{"formula": "MgZr3C", "sg": "Pm-3m", "xc": "DFT (PBEsol)", "remark": "without LO-TO splitting", "highest Γ-point phonon frequency [1/cm]": 580}
{"formula": "BiSbIn2O6", "sg": "Pmn21", "case": "+2% uniaxial strain along [001]", "xc": "DFT (PBEsol)", "ΔE vs. the undeformed cell [meV atom⁻¹]": 2.215, "tension-positive uniaxial stress [GPa]": 2.644}
{"formula": "ReTiMo2Te8", "sg": "Pmm2", "xc": "rVV10", "remark": "without LO-TO splitting", "highest Γ-point phonon frequency [1/cm]": 265}
{"formula": "MnGa", "sg": "Pm-3m", "xc": "r2SCAN+SOC", "average DOS within approximately ±0.2 eV of the Fermi level [states/eV per atom]": 0.584, "highest spin moment of any atom [μ_B]": 3.494, "max. abs. orbital moment on a single atom [μ_B]": 0.011}
{"formula": "ordered In0.75Ga0.25Sb0.5As0.5", "sg": "P3m1", "xc": "PET-MAD-S 1.6 (machine-learned potential)", "average volume per atom [A^3/atom]": 30.2}
{"formula": "ordered Zn0.25Cd0.75S0.5Te0.5", "sg": "Fmm2", "xc": "PET-OMAD-S (machine-learned potential)", "B0 [GPa]": 51}
{"formula": "TaNiGe", "sg": "P-62m", "xc": "DFT (PBEsol)", "C33 [GPa]": 305.8, "C44 [GPa]": 131.7, "isotropic Poisson ratio (VRH)": 0.300, "aggregate compressional wave velocity VP [km s⁻¹]": 5.283, "isotropic aggregate VS [km s⁻¹]": 2.823, "Debye temperature from elastic constants [K]": 390.5}
{"formula": "Mg2Hg5S7", "sg": "R3m", "case": "shear strain of +3% between the [0001] and [1-100] directions", "xc": "HSE06 hybrid DFT", "mean nearest-neighbour distance [Å]": 2.515, "shortest bond length from Mg to its first coordination sphere [Å]": 2.454, "distance from magnesium to the furthest atom in its first coordination sphere [Å]": 2.493}
{"formula": "TeCl3", "sg": "Cm", "case": "at 6 gigapascals", "xc": "r2SCAN+rVV10", "computed VBM–CBM gap [eV]": 2.78}
{"formula": "NiGaF6", "sg": "R-3", "xc": "r2SCAN meta-GGA", "lowest zone-centre optic mode frequency (negative when imaginary) [1/cm]": 152.6}
{"formula": "half-Heusler HfPtGe", "sg": "F-43m", "case": "at 10 GPa", "xc": "DFT (PBEsol)", "remark": "without LO-TO splitting", "highest Γ-point phonon frequency [1/cm]": 203}
{"formula": "Ga3Al2Bi3Sb2", "sg": "C2", "xc": "PET-OMat-S (machine-learned potential)", "isotropic aggregate VS [km s⁻¹]": 2.024, "Debye temperature from elastic constants [K]": 210.3}
{"formula": "niobium ditelluride (NbTe2)", "sg": "R3m", "xc": "r2SCAN+rVV10", "average volume per atom [A^3/atom]": 27.2, "experiment": "NbTe2 (C2/m): volume 26.20 Å³/atom (diffraction)"}
{"formula": "Sr5Ga", "sg": "P4/mmm", "xc": "DFT (PBEsol)", "remark": "doubtful", "phonon-limited basal-plane resistivity at 300 K [μΩ cm]": 58.74, "c-axis electron-phonon resistivity at 300 K [μΩ cm]": 121.8, "λ": 0.232, "electron MFP at 300 K [nm]": 6.114}
{"formula": "CsKBiF6", "sg": "P3m1", "xc": "DFT (PBEsol)", "remark": "without LO-TO splitting", "highest Γ-point phonon frequency [1/cm]": 460}
{"formula": "Cd6ZnSe7", "sg": "R3m", "xc": "PET-OMat-S (machine-learned potential)", "remark": "without LO-TO splitting", "highest Γ-point phonon frequency [1/cm]": 208}
{"formula": "ZrRuIrSi2", "sg": "I-4m2", "xc": "HSE06 hybrid DFT", "lowest zone-centre optic mode frequency (negative when imaginary) [1/cm]": 95.20}
{"formula": "ZrVBr6", "sg": "P-31m", "xc": "PBEsol+DMFT", "largest lasting magnetic moment of any d shell in the paramagnetic regime [μ_B]": 2.928, "highest instantaneous on-site magnetic moment of the d electrons [μ_B]": 3.062}
{"formula": "BaSrGa", "sg": "F-43m", "xc": "HISS", "C44 [GPa]": 6.16, "isotropic Poisson ratio (VRH)": 0.289, "aggregate compressional wave velocity VP [km s⁻¹]": 2.884, "isotropic aggregate VS [km s⁻¹]": 1.571, "Debye temperature from elastic constants [K]": 148.6}
{"formula": "Fe2In3", "sg": "P-3m1", "xc": "r2SCAN meta-GGA", "remark": "without LO-TO splitting", "highest Γ-point phonon frequency [1/cm]": 232}
{"formula": "InB3P3Sb", "sg": "P3m1", "xc": "SevenNet-0 (machine-learned potential)", "Hill shear modulus [GPa]": 29.68, "E_Hill [GPa]": 79.68, "C11 [GPa]": 131.2, "C12 [GPa]": 77.75, "C13 [GPa]": 44.71, "C33 [GPa]": 162.0}
{"formula": "ordered CuAlS1.5Te0.5", "sg": "C2", "xc": "DFT-LDA", "electron band mass [m_0]": 0.27}
{"formula": "InAl3Se4", "sg": "P63mc", "case": "on the lattice of InAl3Te4", "xc": "r2SCAN+D3(BJ)", "remark": "without LO-TO splitting", "highest Γ-point phonon frequency [1/cm]": 418}
{"formula": "ordered Hg0.8Mg0.2Se0.8Te0.2", "sg": "Imm2", "xc": "PET-OMat-S (machine-learned potential)", "formation energy [eV atom⁻¹]": -0.36}